DFT results

Compound; Symmetry; experiment; Method; Remark; Result
trigonal manganese(II) bromide (MnBr2); P-3m1; MnBr2 (P-3m1): band gap = 5.1 eV (film, 2 layers, 1.7 K, scanning tunnelling spectroscopy); vdW-DF3-opt2; -; computed direct band gap 1.84 eV
AlB2-type tantalum diboride; -; bulk modulus = 336.3 GPa (AlB2-type hexagonal, powder, equation of state from high-pressure X-ray diffraction); SCAN; -; bulk modulus B 320 GPa
K2WO4; C2/m; formation enthalpy = -1581.6 kJ/mol (monoclinic, 298 K); HSEsol; -; formation energy -2.2 eV/atom
trippkeite copper(II) metaarsenite; -; highest zone-centre phonon = 806.4 cm⁻¹ (tetragonal trippkeite (schafarzikite type), 295 K, Raman spectroscopy); vdW-DF-cx; without LO-TO splitting; top zone-centre optical mode 741 1/cm
rocksalt cobalt(II) oxide; Fm-3m; -; revTPSS; in its own antiferromagnetic order; magnetic moment per atom 0.0 μB per atom
cubic sodium telluride (Na2Te); Fm-3m; formation enthalpy = -84 kcal/mol (298 K); vdW-DF3-opt2; -; formation energy -0.9 eV/atom
anatase titanium dioxide; I4_1/amd; formation enthalpy = -945 kJ/mol (anatase, 298 K); vdW-DF3-opt2; -; formation energy -3.3 eV/atom
TiBr2; P-3m1; -; optB86b-vdW; -; average volume per atom 24 Å³/atom
rocksalt europium telluride; -; a = 6.6 Å (NaCl type, 298 K); r2SCAN0; -; unit cell dimension a 6.638 Å
geikielite (MgTiO3); R-3; band gap = 3.7 eV (298 K); B3LYP; -; computed direct band gap 5.57 eV
antifluorite potassium sulfide; -; formation enthalpy = -380.6 kJ/mol (powder, 298.15 K, National Bureau of Standards selected value from evaluated thermochemical measurements); r²SCAN; -; formation energy -1.3 eV/atom
cubic HoPt3; Pm-3m; a = 4.058 Å (ordered Cu3Au type); optB86b-vdW; -; unit cell dimension a 4.078 Å
Heusler Ru2MnSi; Fm-3m; -; vdW-DF3-opt2; in its own antiferromagnetic order; magnetic moment per atom 0.0 μB per atom
1T-VSe2; P-3m1; -; BLYP; "it relaxed far from the starting structure; without LO-TO splitting"; top zone-centre optical mode 281 1/cm
LuCo3; R-3m; -; AM05; -; magnetic moment per atom 0.9 μB per atom
monoclinic GdCOB (Ca4GdO(BO3)3); Cm; static permittivity = 10.4 (along c, free permittivity ε33); revPBE+D3; -; ε(0) 11
B1 hafnium carbide; -; formation enthalpy = -208 kJ/mol (fcc metal sublattice, 298 K); r2SCAN+D4; -; formation energy -1.1 eV/atom
T′-neodymium cuprate; I4/mmm; -; r²SCAN; -; formation energy -2.8 eV/atom
orthorhombic yttrium fluoride; -; formation enthalpy = -1718.8 kJ/mol (298 K); PET-OMATPES (a learned potential that was trained on r2SCAN), at its own relaxed structure and not DFT's; -; formation energy -4.5 eV/atom
monazite-type lanthanum vanadate; -; volume = 13.90 Å³/atom (293 K, diffraction); optB86b-vdW; -; average volume per atom 14 Å³/atom
orthorhombic Cs2CdGe3S8; P2_12_12_1; -; revTPSS; -; formation energy -0.7 eV/atom
monoclinic K2EuGeSe5; P2_1/c; volume = 29.22 Å³/atom (167 K, diffraction); r²SCAN; -; average volume per atom 29 Å³/atom
cubic ErAu; Pm-3m; -; GGA-PBEsol; -; formation energy -0.9 eV/atom
FeB-type titanium monosilicide; -; a = 6.55, b = 3.64, c = 4.99 Å (published cell of synthetic TiSi, on the paper's own axes); r2SCAN+D3; -; "unit cell dimension a 6.457 Å; lattice constant b 3.612 Å; lattice constant c 4.962 Å"